Simulation summary

Formula, Symmetry, System, Theory, Remark, Computed energy band gap [eV], measured
tin oxide (SnO2), Pnma, -, r²SCAN50, -, 6.20, "SnO2 (phase not stated): band gap 3.6 eV (bulk, approximate)"
vanadium tin oxide (V3SnO8), Immm, -, HSEsol, doubtful, 1.92, -
L12 Pd3Sn, Pm-3m, -, r²SCAN+SOC, -, 0.00, -
TiCu2Al intermetallic, Fm-3m, "+2% (110) biaxial strain, out-of-plane dimension fixed", HISS, -, 0.00, -
lithium tantalum oxide (Li7TaO6), R3, -, LDA, -, 4.41, -
magnesium cadmium zinc oxide (Mg3Cd2ZnO6), Amm2, -, B3LYP, -, 2.64, -
Ti3Au intermetallic, P4/mmm, -, r²SCAN, -, 0.00, "Ti3Au (A15, Pm-3n): band gap 0 eV (a metal, no gap)"
lutetium boride (Lu2B), R-3m, cell parameters taken from Gd2B, HSE06, -, 0.00, -
Al2ZrTi intermetallic, P4mm, -, r²SCAN, -, 0.00, -
indium niobium oxide (InNbO4), C2/m, -, r²SCAN, -, 3.99, -
Cs3FI2, P-3m1, cell parameters taken from Cs3FBr2, rSCAN, -, 4.53, -
hexagonal MnPtGa, -, -, GGA-PBEsol, -, 0.00, -
In4Se3S, R3m, -1% uniaxial strain along [11-20], HSE06+D3(BJ), -, 1.31, -
zirconium sulfide (ZrS2), P63mc, "ε_[11-20] = +1%, uniaxial", HSE06+D3, -, 1.91, "unstrained ZrS2 (1T octahedral layered, P-3m1): band gap 1.68 eV"
silver gallium aluminum oxide (Ag2GaAlO4), I-4, -, DD-r²SCANH, -, 2.94, -
AuGeAs2, C2/m, +1% (100) biaxial strain, r²SCAN, -, 0.00, -
RbCl2F, P4/mmm, "ε_[100] = +0.5%, uniaxial", HSE06, -, 4.16, -
RbH2SI, Pmma, -, r²SCAN, -, 4.36, -
francium potassium iodide (FrKI2), R-3m, "+3% (0001) biaxial strain, out-of-plane dimension fixed", GGA-PBEsol, -, 3.47, -
Mg2HfZn6 intermetallic, P6/mmm, -, HSE06, -, 0.00, -
AgSCO3F3, R-3, -, RS-DDH, -, 7.02, -
AlBNP, P3m1, +1.5% (0001) biaxial strain, HSE06, -, 2.21, -
CuBC4N4, P-43m, -2.4% (001) biaxial strain, r²SCAN, -, 3.42, -
CsRb2AsF6, R3, -, HSE06, -, 6.10, -
Ta2NbAl9, Fmmm, -, HSE06, -, 0.00, -
AlB2N3, P3m1, pressure: 2.5 GPa, HSE06, -, 4.40, -
tungsten aluminum sulfide (WAlS4), C2/m, -, r²SCAN, doubtful: the gap is so narrow that the bands may be crossed or inverted, 0.14, -
Rb3BAs2, C2/c, -, HSE06, -, 1.97, -
Cd3Mg2SSe4, R3m, -, HISS, -, 2.40, -
Sb4Se4BrCl3, P3m1, -, HSE03, -, 1.36, -
Gd2MnCo2 intermetallic, Immm, -, HISS, not the ground state; doubtful: it relaxed to a cell whose proportions differ from the given one's by over 8%, 0.00, -
potassium nitride (KN3), R-3m, -, SCAN0, -, 6.36, -